Formula	Space group	Case	Functional	Remark	Calculated electronic band gap [eV]	expt.
BaSrSn₂S₄ (barium strontium tin sulfide)	P2/m, monoclinic	lattice fixed to that of BaSrSn₂Se₄	evGW0@r²SCAN	-	2.05	-
MgCdCo₂O₄ (magnesium cadmium cobalt oxide)	R3m, rhombohedral	-	r²SCAN+rVV10	not the ground state	0.00	-
stannite Cu₂CdSnSe₄	I4̄2m, tetragonal	-	HISS	-	1.20	band gap 0.96 eV
MgMoO₄ (magnesium molybdenum oxide)	I4₁/amd, tetragonal	-	HSEsol	-	5.14	MgMoO4 (C2/m): optical gap 4.97 eV (the energy at which the edge's Urbach tails converge, from 100 to 500 K, by optical absorption, on a single crystal)